Task: estimate the DFT (LDA) result for a WRuN2(11-20) slab [P3m1, #156] (d_slab = 5.6 Å).
Answer: work function 4.59 eV

Q: What does optB88-vdW give for the (111) surface of L12 LaPd3 [Pm-3m] (4.8 Å film)?
A: The surface energy is 1.23 J/m2.

Q: What does HSE06+D3(BJ) give for a Ga2InAs2Sb(11-20) slab [P3m1, #156] (d_slab = 6.4 Å)?
A: The computed smallest direct gap is 1.026 eV.

Q: What does PW91 give for cubic NbBaO3?
A: The computed band gap is 0.00 eV.

Task: estimate the DFT-PBEsol result for a Zr substitutional on Hf (Zr_Hf) in CoHfSi [F-43m, #216] (1 in every 8 substituted) (remark: doubtful).
Answer: density of states within about 0.4 eV of the Fermi level 1.075 states/eV per atom and spin polarisation near the Fermi level -22.67 %

Q: What does vdW-DF2 give for a GaInN2(010) slab [Cm, #8] (d_slab = 5.0 Å)?
A: The ionization energy is 5.54 eV.

Q: What does PW91 give for a chalcopyrite silver gallium sulfide(110) slab (d_slab = 6.1 Å) (remark: doubtful: it includes the strain energy of another functional's geometry)?
A: The surface energy is 0.37 J/m2.

Q: What does SCAN give for Al2NP [Pmn21, #31] (remark: doubtful)?
A: The mean electron effective mass is 0.38 m_e.

Task: estimate the rev-vdW-DF2 result for ScCd3 [P63/mmc].
Answer: density of states within about 0.2 eV of the Fermi level 0.612 states/eV per atom

Q: What does DFT-r2SCAN give for SnZn4SiO8 [F-43m, #216]?
A: The highest zone-centre vibration of the computed cell is 776.7 cm⁻¹.

Q: What does DFT-r2SCAN give for the (110) surface of Sc4InN5 [I4/mmm] (4.5 Å film)?
A: The ionization energy is 3.82 eV.

Task: estimate the PBEsol+D3(BJ) result for a freestanding sheet of In4TeSe2S [Pm, #6] (N = 2 layers).
Answer: mean electron effective mass 0.17 m_e

Q: What does PBE+D3(BJ) give for a Cd2HgS2Se(11-20) slab [P3m1, #156] (d_slab = 8.4 Å)?
A: The electron affinity is 4.45 eV.

Task: estimate the MACE-MPA-0 (machine-learned potential) result for ZnMgS2 [Pmc21, #26].
Answer: energy of mixing from ZnS and MgS in the P63mc structure 8.352 meV/atom

Q: What does DFT-PBE give for L12 AuPd3 (remark: doubtful)?
A: The density of states within about 0.4 eV of the Fermi level is 1.178 states/eV per atom.

Experimentally, GeSe (Pnma) has a band gap of 1.26 eV (nanostructure, 4 layers, diffuse reflectance).
Task: estimate the DFT (LDA) result for a freestanding sheet of orthorhombic germanium selenide (N = 3 layers).
Answer: computed band gap 0.53 eV